Benchmark for Ba3AlAs3 (Cmce)

Volume: calculated: MACE-MPA-0 (machine-learned potential) 33.06 Å³/atom; GGA-PBEsol 31.71 Å³/atom; GGA-PBE 33.47 Å³/atom; r2SCAN+rVV10 32.41 Å³/atom; r²SCAN 32.93 Å³/atom; PET-OMAD-S+D3(BJ) (machine-learned potential) 30.45 Å³/atom | measured: 32.33 Å³/atom (200 K, diffraction)
Density: calculated: GGA-PBEsol 4.966 g/cm³; GGA-PBE 4.704 g/cm³; r²SCAN 4.78 g/cm³; r2SCAN+rVV10 4.86 g/cm³ | measured: 4.87 g/cm³ (orthorhombic, 200 K, from X-ray cell)